Calculated properties

| formula | symmetry | experiment | theory | volume per atom [Å³ per atom] |
|---|---|---|---|---|
| La3Ru2Cu4 | C2/m | - | r2SCAN+SOC | 20.8 |
| Sc4Sb3S | Cmmm | - | PET-MAD-S 1.6 (machine-learned potential) | 23.6 |
| ZnS | C222 | ZnS (16-layer polytype, P63mc): volume = 19.78 Å³/atom (diffraction) | rVV10 | 18.5 |
| La2PSe | C2/c | - | PET-OMAD-S (machine-learned potential) | 27.2 |
| RhCo5Ni | R3m | - | DFT-PBEsol | 11.0 |
| Hf6HgPb2 | P-62m | - | DFT (r2SCAN) | 22.4 |
| YSc4Hf | Amm2 | - | SevenNet-l3i5 (machine-learned potential) | 25.3 |
| Ag2In2GeO6 | C2/m | - | DFT-PBEsol | 14.6 |
| Fe2CoNi3 | Cmmm | - | DFT-PBEsol | 10.7 |
| ordered Mg0.5Hg0.5S | Pmn2_1 | - | WC | 23.7 |
| SrSbO2Cl | P2_1/m | - | MACE-MPA-0 (machine-learned potential) | 21.7 |
| ordered ZnTe0.375Se0.625 | Cm | - | rVV10 | 25.8 |
| Y3RuIn3Ge2 | P-62m | - | DFT (r2SCAN) | 22.1 |
| NaAlPb2O6 | R3 | - | DFT (r2SCAN) | 12.2 |
| CaGdLi2Pb2 | C2/m | - | DFT (r2SCAN) | 25.3 |
| CaRuB | P4/nmm | - | MS-PBEl | 21.7 |